DFT results

| crystal | space group | system | method | remark | result | experiment |
|---|---|---|---|---|---|---|
| Ba2Mn3As2O2 | I4/mmm | on the lattice of Ba2Zn3As2O2 | r2SCAN meta-GGA | - | spin polarization ratio near the Fermi energy 12.45 %; maximum site-projected spin moment 3.826 μB | - |
| cubic VN | - | - | r2SCAN meta-GGA | - | elastic constant C44 140.8 GPa; Poisson's ratio (Voigt–Reuss–Hill average) 0.278; polycrystalline longitudinal sound velocity 9.563 km/s; polycrystalline transverse sound velocity 5.300 km/s; Debye characteristic temperature from elastic data 856.2 K | Debye temperature = 527 K (NaCl type, 298 K, diffraction, X-ray Debye-Waller factors); VN (Fm-3m): C44 = 133 GPa (film, line-focus acoustic microscopy), Poisson's ratio = 0.256 (film, VRH average of measured elastic constants) |
| SrGeTi₂O₆ | P4mm, No. 99 | - | DFT (PBEsol) | without LO-TO splitting | ω_max(Γ) 791 cm⁻¹ | - |
| ZrWN₂ (zirconium tungsten nitride) | P4/mmm, No. 123 | at 1.5 GPa | PET-OMat-S (machine-learned potential) | - | V/N 11 Å³ per atom | - |
| Lu-In compound LuIn₃ | Pm-3m, No. 221 | - | r2SCAN meta-GGA | doubtful | mean Fermi velocity ⟨vF⟩ 7.532 10⁵ m/s | - |
| Al₄SbPS₃ | P-6m2, No. 187 | - | PET-OMAD-S (machine-learned potential) | without LO-TO splitting | ω_max(Γ) 416 cm⁻¹ | - |
| V-Ga compound VGa₃ | Pm-3n, No. 223 | at 10 GPa | DFT (PBE) | not the ground state | density of states within about 0.2 eV of the Fermi energy 0.845 states/eV per atom; spin polarization ratio near the Fermi energy 62.15 %; maximum site-projected spin moment 0.451 μB | - |
| Nb₂O₅ (niobium oxide) | Pmmn, No. 59 | - | DFT (PBEsol) | - | mh* (harmonic average over directions) 2.147 m_e | - |
| Rb₅CuSe₃ (rubidium copper selenide) | P-62m, No. 189 | - | DFT (PBE) | doubtful | mh* (harmonic average over directions) 2.812 m_e | - |
| SnNb₂S₆ (tin niobium sulfide) | P-3m1, No. 164 | on the lattice of SnPt2S6 | DFT-LDA | - | density of states within about 0.2 eV of the Fermi energy 0.598 states/eV per atom | - |
| NbCrPb | P-62m | - | DFT (PBEsol) | - | ρ 10.82 g/cm^3; average nearest-neighbor distance 2.799 angstrom; a 7.873 angstrom; unit cell dimension c 3.020 angstrom; ⟨d⟩ from the Pb site to its 9 NNs 2.859 angstrom | - |
| CaF2-type CoSi₂ | - | -0.5% uniaxial strain along [111] | DFT (PBEsol) | - | V/N 12 Å³ per atom | unstrained CoSi2 (Fm-3m): volume = 12.87 Å³/atom (diffraction) |
| NaAg2PS4 | I-42m | -2.4% uniaxial strain along [001] | MACE-MPA-0 (machine-learned potential) | - | elastic strain energy 0.560 meV per atom; applied uniaxial stress (σ > 0 for tension) -0.324 GPa | - |
| ordered Mg₀.₂₅Cd₀.₅Zn₀.₂₅Te | P3m1, No. 156 | - | DFT (PBEsol) | - | lowest optical phonon frequency at Γ (imaginary shown as negative) 23.37 cm⁻¹ | - |
| SnSi₅Ge₆ | C2, No. 5 | +3% uniaxial strain along [010] | GFN1-xTB (tight binding) | - | V/N 24 Å³ per atom | - |
| CsCl-type CsBr | - | - | DFT (PBE) | - | electron band mass 0.32 m_e | - |
| ordered AgAlSe₀.₅S₁.₅ | C2, No. 5 | +3% biaxial strain in the (001) plane, other dimensions held | DFT (PBEsol) | - | electron band mass 0.18 m_e | - |
| MoW3S8 | Imm2 | -1.6% biaxial strain in the (001) plane | PBE+D3(BJ) | - | d_max from Mo to its first coordination shell 2.409 angstrom; relative change in the (001) interplanar spacing 0.429 % | - |
| Ta2Si | I4/mcm | - | TPSS | - | density of states within about 0.2 eV of the Fermi energy 0.544 states/eV per atom | - |
| InAl₂P₃ (indium aluminum phosphide) | P3m1, No. 156 | - | MACE-MPA-0 (machine-learned potential) | - | V/N 23 Å³ per atom | - |
| ordered HgS₀.₅Se₀.₂₅Te₀.₂₅ | P3m1, No. 156 | - | PET-OMat-S (machine-learned potential) | - | lowest optical phonon frequency at Γ (imaginary shown as negative) 17.65 cm⁻¹ | - |
| SiGe | P21/m | -2.4% biaxial strain in the (001) plane | CHGNet 0.3.0 (machine-learned potential) | without LO-TO splitting | ω_max(Γ) 458 cm⁻¹ | Si0.5Ge0.5 (diamond-type random alloy, Fd-3m): highest zone-centre phonon = 490 cm⁻¹ (film, 300 K, Raman scattering) |
| ZnMgBr2I2 | Pmm2 | - | MACE-MPA-0+D3(BJ) (machine-learned potential) | - | bulk modulus B0 15 GPa | - |
| La₂MnHfO₆ (lanthanum manganese hafnium oxide) | P4/mmm, No. 123 | - | DFT (PBE) | - | net spin moment 0.3 μ_B/atom | - |
| HfSSe | P3m1 | - | HSEsol | - | calculated energy gap 1.2 eV | - |
| Cd2HgZnS4 | P3m1 | +1.6% biaxial strain in the (0001) plane | HSE06@PBE | - | calculated min. direct gap 1.582 eV | - |
| ordered Ge₀.₇Si₀.₃ | R3m, No. 160 | - | DFT (PBE) | - | V/N 23 Å³ per atom | - |
| In₂GaAl₄P₇ (indium gallium aluminum phosphide) | Imm2, No. 44 | - | DFT (PBE) | - | mh* (harmonic average over directions) 0.374 m_e | - |
| GeSiN₂O | Cm, No. 8 | +1% uniaxial strain along [010] | DFT (PBE) | doubtful | mh* (harmonic average over directions) 2.574 m_e | - |
| Ti2Ta2NbCo5 | P4/mmm | -1.5% biaxial strain in the (110) plane | DFT (PBE) | - | density of states within about 0.2 eV of the Fermi energy 1.236 states/eV per atom; average in-plane normal stress (+ tensile, − compressive) -2.963 GPa | - |
| W-Ag compound W₂Ag | Fmmm, No. 69 | - | EAM (force field) | - | V/N 17 Å³ per atom | - |
| HfMo2N3 | P-3m1 | - | PET-OMAD-S (machine-learned potential) | - | V/N 10 Å³ per atom | - |